DFT results

Experiment gives Sr2Bi2O2Se3 (P21/c) a volume of 24.33 Å³/atom (295 K, diffraction). DFT-LDA predicts that Sr2Bi2O2Se3 in C2/m has a volume of 23.5 A^3/atom.
PBEsol+D3(BJ)+U gives MgO2Zn in Cmmm (+0.5% biaxial strain parallel to (001)) a volume of 11.8 A^3/atom.
AM05 gives Co2Si2Ta in I4/mmm a volume of 12.3 A^3/atom.
hybrid DFT (HSE06) predicts that CaMgFe4O6 in C2/m has a volume of 10.6 A^3/atom.
In the lab, NbAu2 (P6/mmm) at ambient pressure shows a volume of 16.69 Å³/atom (diffraction). MS-PBEl gives NbAu2 in P6/mmm (at 4 GPa) a volume of 16.6 A^3/atom.
DFT (PBEsol) gives VH4O2BrCl in Cm (remark: not the ground state) a volume of 13.1 A^3/atom.
optB86b-vdW gives AuCdI3 in C2/m a volume of 34.8 A^3/atom.
DFT (r2SCAN) predicts that N4RuW3 in P3m1 has a volume of 11.6 A^3/atom.